GaHfRh2 (space group I4/mmm, no. 139), (213) facet
functional: DFT-r2SCAN
work function: 4.30 eV

LaPd6Y (space group P4/mmm, no. 123), (101) facet
functional: DFT-r2SCAN
work function: 3.64 eV

N2Th2Y (space group P-3m1, no. 164), (0001) facet
functional: DFT-r2SCAN
work function: 3.65 eV

IrRhSb (space group Pnma, no. 62), (012) facet
functional: DFT-r2SCAN
work function: 4.75 eV

ZrSiTe (zirconium silicon telluride) (space group P4/nmm, no. 129), (001) facet
functional: DFT-r2SCAN
work function: 4.86 eV

Si2Ti3 (space group P4/mbm, no. 127), (211) facet
functional: DFT-r2SCAN
work function: 4.02 eV

Ac3BiO (space group Pm-3m, no. 221), (310) facet
functional: r2SCAN+rVV10
work function: 2.72 eV

AcAu2 (space group P6/mmm, no. 191), (10-12) facet
functional: r2SCAN+rVV10
work function: 3.26 eV

CsCl-type MgPd (space group Pm-3m, no. 221), (111) facet
functional: DFT-r2SCAN
work function: 4.02 eV

N5Sc4Zr (space group I4/m, no. 87), (310) facet
functional: r2SCAN+rVV10
work function: 2.41 eV

C15 HfW2, (331) facet
functional: DFT-PBEsol
work function: 3.90 eV

La2Pb3Sr3 (space group P63/mcm, no. 193), (11-22) facet
functional: DFT-r2SCAN
work function: 3.15 eV

Zr4MoGe3 (space group I4/mcm), (001) surface
functional: DFT-r2SCAN
work function: 3.77 eV

Cu3P (copper(I) phosphide) (space group I-43d, no. 220), (100) facet
functional: DFT-r2SCAN
work function: 5.01 eV
expt.: Cu3P (P63cm): work function = 5.2 eV (photoelectron yield spectroscopy)

AlCo2Pa (space group Fm-3m, no. 225), (331) facet
functional: DFT-r2SCAN
work function: 3.67 eV

CuNiSb2 (space group Pmma, no. 51), (012) facet, nonmagnetic calculation
functional: DFT-r2SCAN
work function: 4.49 eV

OSiZr (space group Cmcm, no. 63), (110) facet
functional: DFT-r2SCAN
work function: 3.93 eV

La2Si (space group I4/mcm), (312) surface
functional: DFT-r2SCAN
work function: 2.51 eV

Cu2MgZr2 (space group P4/mbm, no. 127), (111) facet
functional: DFT-r2SCAN
work function: 3.78 eV

CuRh2Ti (space group P42/mmc, no. 131), (111) facet
functional: DFT-r2SCAN
work function: 4.52 eV

AcSn3 (space group Pm-3m, no. 221), (110) facet
functional: DFT-r2SCAN
work function: 3.69 eV

MgPtRuTi (space group F-43m, no. 216), (210) facet
functional: DFT-r2SCAN
work function: 3.89 eV

Ni3Sc (space group R-3m, no. 166), (11-26) facet
functional: DFT-r2SCAN
work function: 4.08 eV

SiTiZr2 (space group P42/n, no. 86), (001) facet
functional: DFT-r2SCAN
work function: 3.70 eV